Calculated properties

Calculations on cubic perovskite SrTiO₃ (+2.4% axial strain in the [110] direction) with GGA-PBEsol yield an average electron effective mass of 0.54 mₑ. In the lab, SrTiO3 (Pm-3m) shows an electron mass of 1.8 mₑ (roughly, a density-of-states mass, at light doping, below 9 K, from the electronic specific heat, on Nb-doped single crystals).

Calculations on Co₂Pd₃Si₁₀ (I4/mmm) ((001) biaxial strain, ε = -1.6%) with vdW-DF yield a calculated bandgap of 0.00 eV.

With PBE+SOC, we obtain for In5Sn (R32) (+1% biaxial strain in the (0001) plane) (remark: doubtful) an E_strain of 0.671 meV atom⁻¹.

With r²SCAN, we obtain for Na₂Be₂O₃ (P2₁/c) (strained +1.12% in shear between [001] and [010]) a lowest Γ-point phonon frequency excluding acoustic modes (imaginary reported as negative) of 97.94 cm-1.

With RPBE, we obtain for Li₂ZnO₄ (I4₁/amd) a calculated bandgap of 0.00 eV.

With rev-vdW-DF2, we obtain for CoAgAl (I4mm) (+0.8% axial strain in the [001] direction) an average v_F of 4.532 10⁵ m/s, an E_strain of 0.200 meV atom⁻¹ and an axial stress under uniaxial loading (tensile positive) of 0.553 GPa.

Calculations on gamma-CuBr (F-43m) (+1% biaxial strain in the (111) plane) with PET-MAD-S 1.6 (machine-learned potential) yield an average volume per atom of 22.7 Å^3/atom. Experiment gives unstrained CuBr (F-43m) a volume of 23.09 Å³/atom (diffraction).

With GGA-PBE, we obtain for MgFeCr₄O₈ (Imm2) (+0.75% axial strain in the [100] direction) an average volume per atom of 10.6 Å^3/atom.

Calculations on T2-Mo₅B₂Si with TPSS yield a DOS within ~0.4 eV of E_F of 0.622 states/eV per atom.

Calculations on MnCoNi₂ (Pmmm) (+1% axial strain along [001] at fixed cross-section) with GGA-PBEsol yield a DOS within ~0.4 eV of E_F of 1.270 states/eV per atom, a highest spin moment of any atom of 2.776 μ_B, an E_strain of 1.160 meV atom⁻¹ and an axial stress under uniaxial loading (tensile positive) of 3.554 GPa.

Calculations on MgCdSn₂Se₄ (Cmmm) with MACE-MPA-0 (machine-learned potential) (remark: without LO-TO splitting) yield a highest optical phonon frequency at Γ of 187 cm-1.

With rSCAN, we obtain for TiTaGe₂Si₂ (C2) a DOS within ~0.2 eV of E_F of 0.283 states/eV per atom.